First-principles data

MgMnPd14 [P4/mmm], neutral Mn-on-Pd antisite (site 1 of 5), 32-atom cell by DFT-r2SCAN → density of states within about 0.4 eV of the Fermi level 0.915 states/eV per atom, spin polarisation near the Fermi level -15.68 %, net spin moment of the cell 18.68 μB, largest spin moment on one atom 4.308 μB
TaRhNiCu [I-4m2] by rMS-RPBEl (remark: doubtful: it includes the strain energy of another functional's geometry) → energy of formation -0.36 eV per atom
ordered PbSe0.5Te0.5(100) [Pmn2_1], t_film = 9.1 Å by DFT-HSE06 → ionization potential 4.92 eV
ordered Cu2Zn0.5Cd0.5AlTe4 [Amm2] by DFT (LDA) → density of states within about 0.4 eV of the Fermi level 0.470 states/eV per atom
Rh6SnSb [Fm-3m], As substituting for Sn, 1 in 4 by DFT-HSE06 → density of states within about 0.4 eV of the Fermi level 0.449 states/eV per atom
ordered MgAg2Sn0.5Ge0.5Se4 [C2] by DFT (LDA) (remark: doubtful: the gap is so narrow that the bands may be inverted) → mean electron mass 0.05 electron masses
CdGaSbSe(11-20) [R3m], t_film = 6.5 Å by DFT-r2SCAN → surface energy 0.45 J/m²
CdHg2S3 [I-4m2], neutral vacancy on the S sublattice (next to 2 Cd and 2 Hg), 30-atom supercell by DFT-r2SCAN → mean outward shift of the defect site's first shell of neighbours -0.190 Å, largest shift of a host atom 0.832 Å
Ca2RhPd3Ge4 [P-4m2] by HSE12 → density of states within about 0.4 eV of the Fermi level 0.320 states/eV per atom
V3W2Mo3(100) [Immm], t_film = 4.6 Å by HISS → work function 3.97 eV
LiBa3Nb2O9 [P-3m1], neutral Li-on-Ba antisite (site 1 of 2), 45-atom supercell by optB86b-vdW → density of states within about 0.4 eV of the Fermi level 0.700 states/eV per atom
MgCd2Cl6 [C2/m], 2D sheet, layer count 1 by HSEsol → electron affinity 3.43 eV
Sr8Ag(100) [I4/mmm], t_film = 13.7 Å by DFT-r2SCAN → surface energy 0.34 J/m²
Ti2W7 [P-3m1], Ta on the W site (next to 4 Ti and 10 W), 1 out of 28 by r2SCAN+SOC → density of states within about 0.4 eV of the Fermi level 0.719 states/eV per atom
wurtzite MgTe [P63mc], Co substituting for Mg, 1 in 24 by DFT-PBEsol → net spin moment of the cell 3 μB, largest spin moment on one atom 2.167 μB
ZnInAsTe [R3m], Br on the Te site, 1 out of 7 by DFT-HSE06 → calculated widest gap near the Fermi level 0.905 eV, calculated gap between filled and empty levels 0.000 eV
Ga3BNAs3 [P1] by DFT-r2SCAN → density of states within about 0.4 eV of the Fermi level 0.071 states/eV per atom
Ba2AgAuSb2 [P-6m2], neutral vacancy on the Au sublattice, relative to the pure elements, supercell of 24 atoms by SevenNet-l3i5 (machine-learned potential) → defect formation energy 0.75 eV
RuCuO4(001) [P2_1/c], t_film = 10.3 Å by SevenNet-0 (machine-learned potential) → surface energy 0.45 J/m²
orthorhombic CaZrO3 [Pnma] by r2SCAN+rVV10 → volume 12.8 Å³ per atom [lab value: volume 12.87 Å³/atom (diffraction)]
Ta2NbCo9 [R-3m], (0001) surface, 6.2 Å film by DFT-r2SCAN → net moment 0.65 μB per atom
Ba2SnTe3(11-20) [P-3m1], t_film = 11.9 Å by DFT-PBEsol → ionization potential 3.76 eV
Na2ScO6I [R-3], Te on the I site, 1 out of 4 by MACE-MPA-0 (machine-learned potential) → substitution energy -1.99 eV
In3Ga3Al2P8 [Pmm2] by RS-DDH → calculated widest gap near the Fermi level 2.030 eV, calculated gap between filled and empty levels 2.030 eV
MgRu2Al3 [P4/mmm] by DFT-HSE06 → calculated band gap 0.00 eV
Ta3Ru4Al [P4/mmm], Zn substituting for Al, 1 in 4 by DFT-r2SCAN → substitution energy 1.08 eV
TaW2Mo4 [Cm], (010) surface, 7.9 Å film by DFT-PBEsol → work function 4.24 eV
ordered Sn0.125Si0.875C [C2], Ge on the C site (site 1 of 4), 1 out of 24 by DFT-PBEsol (remark: doubtful: the cell isn't fully relaxed) → calculated widest gap near the Fermi level 0.784 eV, calculated gap between filled and empty levels 0.784 eV
YScIn2N4 [P21/m] by SevenNet-l3i5 (machine-learned potential) → lowest optical phonon at the zone centre (negative if imaginary) 82.87 cm⁻¹
Pb8S3SeTe4 [R-3m], neutral Se-on-S antisite, 32-atom cell by DFT-r2SCAN → mean outward shift of the defect site's first shell of neighbours 0.054 Å, largest shift of a host atom 0.056 Å
Sc6BiO12(10-11) [R-3], t_film = 11.9 Å by HSEsol → work function 7.10 eV
In3Al3P4Sb2 [P1], neutral vacancy on the P sublattice (site 3 of 4), relative to the pure elements, supercell of 48 atoms by DFT-HSE06 (remark: doubtful: it includes the strain energy of another functional's geometry) → defect formation energy 3.54 eV